Simulation summary

crystal; symmetry; system; functional; result; measured
LaY4; I4/m, no. 87; -; WC; density of states N(E) averaged over approximately EF ± 0.2 eV 1.706 states/eV per atom; -
B-tantalum pentoxide; -; under uniaxial strain of -4.5% in the [100] direction, other dimensions fixed; evGW@r2SCAN; theoretical Eg^dir 5.764 eV; unstrained Ta2O5 (Amm2): band gap = 4.0 eV (powder, diffuse reflectance)
Mn2GeCl6; C2/m; -; rVV10; E_f -1.15 eV/atom; -
HgGa4As4Se; R3m, no. 160; under uniaxial strain of +2.4% in the [1-100] direction; HSE; "c 50.33 angstrom; crystal density 5.870 g cm⁻³; mean distance to the closest neighbouring atom 2.467 angstrom; shortest Hg nearest-neighbour distance 2.554 angstrom; distance from mercury to the furthest atom in its first coordination sphere 2.689 angstrom; mean strain normal to the load axis -0.529 %"; -